Task: estimate the HSE06 result for RbK2P(110) surface (Fm-3m, No. 225) (thickness t = 14.0 Å).
Answer: average nearest-neighbor distance 3.378 angstrom, separation of the film's two opposite outermost atomic planes 12.28 angstrom and minimum interatomic distance 3.300 angstrom

Task: estimate the MS0 result for ordered CuAlSeTe0.5S0.5 (P1, No. 1).
Answer: harmonic mean of the directional hole effective masses 0.465 mₑ and excess enthalpy over a mechanical mixture of Cc CuAlSeTe and Cc CuAlSeS 18.78 meV per atom

Q: What does r2SCAN+D3(BJ)-ATM give for cadmium metastannate(11-20) surface (R3c, No. 161) (thickness t = 5.5 Å)?
A: The calculated smallest direct gap is 1.436 eV.
When bulk CdSnO3 (Pnma) is measured, the band gap is 3.0 eV (powder).

Q: What does r²SCAN give for CaCl2-type platinic oxide?
A: The calculated E_gap is 0.8 eV.
In the lab, PtO2 (P-3m1) shows a band gap of 1.8 eV (nanostructure, quoted from Jin et al.).

Task: estimate the rev-vdW-DF2 result for ScPd2AgGa2 (P-3m1, No. 164).
Answer: electronic DOS in a window of about ±0.4 eV centered on the Fermi energy 0.464 states/eV per atom

Q: What does PBEsol give for MAX-phase Hf2AlC(10-10) surface (thickness t = 11.2 Å)?
A: The surface formation energy is 2.6 J m-2.

Task: estimate the rVV10 result for ordered BTe0.5Se0.5S (P-1, No. 2).
Answer: harmonic mean of the directional hole effective masses 0.575 mₑ

Task: estimate the LDA result for the Na_Nb defect in NbIr (P4/mmm, No. 123) (1/16 substitution).
Answer: electronic DOS in a window of about ±0.4 eV centered on the Fermi energy 0.862 states/eV per atom

Task: estimate the r2SCAN+SOC result for the (0001) surface of Rh2Pt (P-3m1) (6.6 Å film).
Answer: surface formation energy 2.5 J m-2

Q: What does LDA give for Sn6CGe5 (P1, No. 1)?
A: The electronic DOS in a window of about ±0.4 eV centered on the Fermi energy is 0.158 states/eV per atom.

Q: What does r2SCAN+D3(BJ)-ATM give for scandium oxide bromide (Pmmn, No. 59) (remark: doubtful)?
A: The electron effective mass is 1.62 mₑ.

Task: estimate the PBEsol result for MgYAu2Zn2(11-20) surface (P-3m1, No. 164) (thickness t = 6.7 Å).
Answer: electronic DOS in a window of about ±0.2 eV centered on the Fermi energy 0.637 states/eV per atom

Task: estimate the HSE06+D3 result for LaH2I (P-3m1, No. 164).
Answer: calculated largest energy gap near the Fermi level 2.985 eV and calculated E_LUMO − E_HOMO 2.985 eV

Task: estimate the HISS result for Ti3TaIn2(10-10) surface (P-3m1, No. 164) (thickness t = 12.1 Å).
Answer: vacuum work function 4.0 eV

Q: What does r²SCAN give for the neutral V_Au defect in Fr4AuCl3 (Cmmm, No. 65) (32 atoms/cell)?
A: The calculated largest energy gap near the Fermi level is 2.913 eV and the calculated E_LUMO − E_HOMO is 0.445 eV.

Task: estimate the PET-OMAD-S (machine-learned potential) result for a neutral Sc-on-Al antisite in Sc4InAlN6 (Pmm2) (48-atom cell, from the pure elements).
Answer: defect formation energy -1.9 eV